PBEsol run on FeRh4Zn2Sn (P4/mmm) finished: softest optical mode frequency at q = 0 (negative if unstable) = 96.04 1/cm
HSE06 run on In6MoO12 (R-3) finished: calculated min. direct gap = 3.695 eV
SevenNet-l3i5 (machine-learned potential) run on Al7N3Sb2As2 (P1) finished: softest optical mode frequency at q = 0 (negative if unstable) = 67.29 1/cm
M08-HX run on wurtzstannite CZTS, 12 GPa finished: calculated energy band gap = 4.6 eV
PET-MAD-S 1.6 (machine-learned potential) run on ThCr2Si2-type BaCu2S2, uniaxially strained by -1.5% along [110] finished: softest optical mode frequency at q = 0 (negative if unstable) = 75.19 1/cm
PBEsol run on CdZnSSe (P6_3mc), ε_biax = +2% in the (10-10) plane finished: calculated energy band gap = 0.9 eV [experimental value: Cd0.5Zn0.5S0.5Se0.5 (wurtzite, P63mc): band gap 2.45 eV (film, 300 K, optical transmission)]
PET-OMAD-S+D3(BJ) (machine-learned potential) run on Ga6Se5S (P3m1) (remark: without LO-TO splitting) finished: highest Γ-point phonon frequency = 327 1/cm
EAM (force field) run on Cu4Al (P2_13), ε_biax = +1% in the (110) plane finished: ΔE vs. the undeformed cell = 0.671 meV per atom, mean biaxial stress (tension positive) = 0.810 GPa
HSE06+D3 run on SnIBr2 (C2/m) finished: calculated energy band gap = 2.9 eV
r²SCAN+rVV10 run on Hf6NiBi2 (P-62m) finished: electronic density of states near the Fermi level (within about 0.2 eV) = 0.560 states/eV per atom
TPSS run on FeAlGe (Pnma) finished: electronic density of states near the Fermi level (within about 0.4 eV) = 0.206 states/eV per atom, DOS spin polarization near E_F = 71.84 %, largest single-site spin moment (m_max) = 1.145 μ_B
r²SCAN run on ZrHf4Co (P4/mmm), +2.4% [001] uniaxial strain, lateral dimensions fixed finished: calculated energy band gap = 0.0 eV